{"compound": "ZrTiO4", "space_group": "Pmc21", "system": "(110) surface, 10.7 Å film", "method": "GGA-PBEsol", "valence band maximum below the vacuum level [eV]": 7.37}
{"compound": "Sn2GeS2Se4", "system": "neutral antisite tin on the selenium sublattice (Sn_Se) (site 3 of 4) in a sheet, 27 atoms per supercell", "method": "r²SCAN", "valence band maximum below the vacuum level [eV]": 4.95}
{"compound": "Janus PtSSe", "space_group": "P3m1", "system": "2D slab, 3-layer", "method": "vdW-DF-C09", "remark": "doubtful", "valence band maximum below the vacuum level [eV]": 4.53}
{"compound": "CsTlClI", "space_group": "P4mm", "system": "(110)-oriented surface, slab thickness = 3.4 Å", "method": "GGA-PBEsol", "valence band maximum below the vacuum level [eV]": 4.84}
{"compound": "1T-HfSe2", "system": "2D slab, 3-layer", "method": "PBE+D3(BJ)", "valence band maximum below the vacuum level [eV]": 5.44}
{"compound": "pseudobrookite-type MgTi2O5", "system": "(001)-oriented surface, slab thickness = 10.0 Å", "method": "GGA-PBE", "valence band maximum below the vacuum level [eV]": 6.15}
{"compound": "InAlP2", "space_group": "P3m1", "system": "(11-20) surface, 18.0 Å film", "method": "LDA", "valence band maximum below the vacuum level [eV]": 5.41}
{"compound": "SnSi5", "space_group": "Imm2", "system": "(010) surface, 11.9 Å film, hydrogen-capped", "method": "GGA-PBEsol", "valence band maximum below the vacuum level [eV]": 4.28}
{"compound": "Al2PAs", "space_group": "R3m", "system": "(11-20)-oriented surface, slab thickness = 7.9 Å", "method": "HSE03", "valence band maximum below the vacuum level [eV]": 5.90}
{"compound": "Ga5P2As3", "space_group": "Imm2", "system": "(100)-oriented surface, slab thickness = 5.9 Å", "method": "HSE06@PBE", "valence band maximum below the vacuum level [eV]": 5.57}
{"compound": "cotunnite (PbCl2)", "system": "(100)-oriented surface, slab thickness = 7.5 Å", "method": "HSE06@PBE", "valence band maximum below the vacuum level [eV]": 6.40}
{"compound": "IrSbS", "space_group": "Pmn21", "system": "(110) surface, 12.1 Å film", "method": "LAK", "valence band maximum below the vacuum level [eV]": 4.97}
{"compound": "GaSb", "system": "(110) surface slab, around 9 Å in thickness", "method": "GGA-PBEsol", "valence band maximum below the vacuum level [eV]": 4.53}
{"compound": "In5P2AsSb2", "space_group": "Cm", "system": "(010) surface, 8.7 Å film", "method": "PBE+D3(BJ)", "valence band maximum below the vacuum level [eV]": 4.75}
{"compound": "NaCl-type BaO", "system": "(001)-oriented surface, slab thickness = 8.4 Å", "measured": "BaO (Fm-3m): ionisation energy 5 eV (photoemission threshold)", "method": "HSE", "valence band maximum below the vacuum level [eV]": 3.84}
{"compound": "SnGeSi4", "space_group": "P3m1", "system": "(11-20) surface, 4.0 Å film, hydrogen-capped", "method": "HSE06@PBE", "valence band maximum below the vacuum level [eV]": 5.43}
{"compound": "BN", "space_group": "F-43m", "system": "(110)-oriented surface, slab thickness = 12.8 Å", "method": "LDA", "valence band maximum below the vacuum level [eV]": 6.92}
{"compound": "Sn2PtS3Se3", "system": "2D slab", "method": "GGA-PBE", "remark": "doubtful", "valence band maximum below the vacuum level [eV]": 5.67}
{"compound": "GaAs", "system": "(110)-oriented surface, slab thickness = 8.1 Å", "measured": "ionisation energy 5.56 eV ((110) face)", "method": "HSE06@PBE", "valence band maximum below the vacuum level [eV]": 5.33}
{"compound": "Al5GaSe3S3", "system": "sheet", "method": "GGA-PBE", "remark": "doubtful", "valence band maximum below the vacuum level [eV]": 5.83}
{"compound": "Sn2ZnO3", "space_group": "P21/m", "system": "2D slab, 1 layer thick", "method": "PBE+D3", "valence band maximum below the vacuum level [eV]": 5.15}
{"compound": "In2GaAs3", "space_group": "Cc", "system": "(010) surface, 19.0 Å film", "method": "GGA-PBE", "valence band maximum below the vacuum level [eV]": 4.83}
{"compound": "Hg3STe2", "space_group": "P3m1", "system": "(11-20)-oriented surface, slab thickness = 8.9 Å", "method": "HSE06+D3(BJ)", "remark": "doubtful: the cells may differ in a second way, such as a distortion that only some of them made, so their differences needn't come from the stated change", "valence band maximum below the vacuum level [eV]": 5.52}
{"compound": "bridgmanite (MgSiO3)", "system": "(001)-oriented surface, slab thickness = 9.5 Å", "method": "r²SCAN", "valence band maximum below the vacuum level [eV]": 7.00}
{"compound": "AgScS2", "space_group": "R3m", "system": "(11-20) surface, 3.8 Å film", "method": "GGA-PBE", "valence band maximum below the vacuum level [eV]": 5.86}
{"compound": "NaAsF6", "space_group": "Fm-3m", "system": "(001)-oriented surface, slab thickness = 12.1 Å", "method": "HSE", "valence band maximum below the vacuum level [eV]": 11.52}
{"compound": "Bi3SbTe6", "system": "neutral tellurium vacancy defect (Vac_Te) (site 4 of 6) in a sheet, 20 atoms per supercell", "method": "GGA-PBE", "valence band maximum below the vacuum level [eV]": 4.53}
{"compound": "SnGeO4", "space_group": "I41md", "system": "(110)-oriented surface, slab thickness = 9.2 Å", "method": "GGA-PBE", "valence band maximum below the vacuum level [eV]": 8.08}
{"compound": "ZrSiO4", "space_group": "I41/amd", "system": "(110) surface, 7.0 Å film", "method": "LDA", "valence band maximum below the vacuum level [eV]": 8.08}
{"compound": "3C-AlN", "system": "(110)-oriented surface, slab thickness = 9.3 Å", "measured": "AlN (P63mc): ionisation energy 9.5 eV (air-exposed epitaxial film, unchanged after sputter and anneal, synchrotron ARUPS)", "method": "GGA-PBE", "valence band maximum below the vacuum level [eV]": 5.67}
{"compound": "YScAlN3", "space_group": "P3m1", "system": "(11-20)-oriented surface, slab thickness = 6.4 Å", "method": "HSE", "valence band maximum below the vacuum level [eV]": 3.96}
{"compound": "alpha-quartz SiO2", "system": "(0001)-oriented surface, slab thickness = 9.1 Å", "measured": "SiO2 (amorphous): ionisation energy 9.4 eV", "method": "HSE06@PBE", "valence band maximum below the vacuum level [eV]": 9.74}